formula	space group	case	functional	remark	result	measured
trigonal W3Si5C8	P3m1	-	PET-OMat-S (machine-learned potential)	-	elastic stiffness c44 75.36 GPa; Poisson's ratio from the Hill-averaged bulk and shear moduli 0.301; longitudinal sound speed in the polycrystalline material 6.982 km s⁻¹; polycrystalline transverse sound velocity 3.724 km s⁻¹; θ_D from the mean sound velocity 549.9 K	-
hexagonal AlYIn	P-62m	on the lattice of InYZn	PBEsol	-	density of states N(E) averaged over approximately E_F ± 0.2 eV 0.587 states/eV per atom	-
rhombohedral antimony telluride (Sb2Te3)	R-3c	+1% uniaxial strain along [1-100]	r2SCAN	-	a 7.702 Å; lattice constant c 21.53 Å; crystallographic density D_x 5.713 g/cm3; average nearest-neighbor distance ⟨d_NN⟩ 2.946 Å; first-shell Sb bond distance (max.) 3.287 Å; ⟨ε_⊥⟩ -0.295 %	unstrained Sb2Te3 (R-3m): density = 6.5 g/cm³ (300 K)
Ga2AlPSe3	Cm	-	r2SCAN	-	cell volume per atom 23.5 A^3/atom	-
monoclinic Al6WTi	C2/m	-	r2SCAN	-	a 9.205 Å; b-axis length 3.778 Å; lattice constant c 7.627 Å; crystallographic density D_x 5.409 g/cm3; average nearest-neighbor distance ⟨d_NN⟩ 2.681 Å; conventional unit cell angle β 114.3 degrees	-
monoclinic CaSrPb2S4	P2/m	-	PBEsol	-	hole effective mass (harmonic mean over directions) 0.328 m_e	-
VFeCoGa	F-43m	-	r2SCAN	doubtful	a 5.705 Å; crystallographic density D_x 8.422 g/cm3; average nearest-neighbor distance ⟨d_NN⟩ 2.470 Å	a = 5.806 Å (polycrystal, 295 K, powder XRD)
trigonal GaPtCr	P3m1	-	MS2	-	density of states N(E) averaged over approximately E_F ± 0.2 eV 0.485 states/eV per atom; degree of spin polarisation around E_F 24.52 %; largest local spin magnetic moment μ_spin 3.585 μ_B	-
monoclinic SnCa2Sr4GeSe8	C2/m	-	r2SCAN	-	theoretical minimum direct band gap 1.993 eV	-
epsilon-dititanium nitride	P42/mnm	-4.5% uniaxial strain along [001], other dimensions held	PBEsol	-	density of states N(E) averaged over approximately E_F ± 0.2 eV 0.460 states/eV per atom; E_strained − E_unstrained 38.65 meV atom⁻¹; uniaxial stress (+ tensile, − compressive) -23.96 GPa	-
tetragonal Al4Co5Ge	P4/mmm	-	HSE06	-	density of states N(E) averaged over approximately E_F ± 0.2 eV 0.221 states/eV per atom; largest local spin magnetic moment μ_spin 0.985 μ_B	-
trigonal AlRbSe2O8	P-3m1	-	B1WC	-	theoretical E_g 4.80 eV	-